DFT results

| formula | symmetry | system | functional | ε∞ (IPA) | experimental value |
|---|---|---|---|---|---|
| ilmenite sodium metabismuthate | - | gap: HSE06, wavelength: 589, thickness: 500 | r2SCAN with independent particles and HSE06's gap | 4.05 | - |
| double perovskite tricalcium tellurate | - | gap: HSE06, wavelength: 589, thickness: 500 | r2SCAN with independent particles and HSE06's gap | 3.30 | - |
| delafossite CuAlO2 | R-3m | gap: HSE06, wavelength: 589, thickness: 500 | r2SCAN with independent particles and HSE06's gap | 4.59 | electronic permittivity 3.6 (single crystal, along c, refractive index from interference fringes) |
| antifluorite dilithium oxide | - | gap: G0W0, wavelength: 589, thickness: 500 | r2SCAN with independent particles and G0W0's gap | 2.43 | electronic permittivity 2.68 (infrared reflectivity) |